compound & symmetry & system & experiment & method & volume per atom [A^3/atom] \\
\hline
C4H5N3O5 & P-1 & -3.6% biaxial strain in the (001) plane & unstrained C4H5N3O5 (P-1): volume = 9.84 Å³/atom (170 K, diffraction) & r²SCAN+D4 & 9 \\